Simulation summary

orthorhombic arsenic pentoxide by HSE06 -> mean atomic volume 12.2 Å^3/atom [lab value: volume 12.07 Å³/atom (diffraction)]
fersmite (calcium metaniobate) by r2SCAN0 -> mean atomic volume 12.4 Å^3/atom [lab value: volume 12.41 Å³/atom (diffraction)]
CsCl-type ErAu by vdW-DF2 -> mean atomic volume 24.5 Å^3/atom [lab value: volume 22.08 Å³/atom (diffraction)]
zinc-blende gallium arsenide (F-43m, no. 216) by r2SCAN+rVV10 -> mean atomic volume 22.5 Å^3/atom [lab value: volume 22.59 Å³/atom (diffraction)]